At the GGA-PBEsol level, Nb2PtPdSi2 in Pmn21 (+3% biaxial strain in the (001) plane, other dimensions held) shows a DOS near E$_{F}$ (about ±0.4 eV) of 0.587 states/eV per atom, a ΔE vs. the undeformed cell of 37.83 meV atom⁻¹ and an average in-plane normal stress (+ tensile, − compressive) of 12.85 GPa. According to r2SCAN+D3(BJ), GeSSe in No. 10 has a ΔH$_{f}$ of -0.26 eV per atom. According to GGA-PBEsol, a 2D sheet of MnPTe$_{3}$ has a mean nearest-neighbour (NN) spacing of 2.510 Å, a thickness excluding van der Waals radii of 3.124 Å, a lattice constant a of 6.655 Å and an average distance from the Te site to its first coordination shell of 2.584 Å. According to GGA-PBEsol, GaAlN2 in R3m (-0.75% uniaxial strain along [11-20]) has a volume of 10.9 Å³/atom. According to LDA, CaHfNi$_{2}$C$_{2}$ (calcium hafnium nickel carbide) in No. 115 ((001) biaxial strain, ε = -3%) has a lattice constant a of 3.422 Å, a lattice constant c of 6.683 Å, a crystal density of 7.636 g cm⁻³, a mean nearest-neighbour (NN) spacing of 1.941 Å, a minimum first-shell distance around C of 1.713 Å and a largest C–ligand distance in the first coordination shell of 1.713 Å. According to GGA-PBEsol, CuBa<sub>2</sub>TeO<sub>6</sub> in I4/mmm, no. 139 has a crystal density of 7.015 g cm⁻³, a mean nearest-neighbour (NN) spacing of 2.131 Å and an average nearest-neighbor distance at the 8-coordinate Ba site of 2.855 Å. According to HSE06, ScGa$_{2}$AlO$_{6}$ (scandium gallium aluminum oxide) in No. 8 has a calculated E$_{g}$^dir of 4.478 eV. According to LDA, GaAs (gallium arsenide) ((110) biaxial strain, ε = -0.75%) (remark: without LO-TO splitting) has a maximum zone-center phonon frequency (no LO-TO splitting) of 277 1/cm. In the lab, unstrained GaAs (F-43m) shows a highest zone-centre phonon of 267.5 cm⁻¹ (zone-centre TO phonon).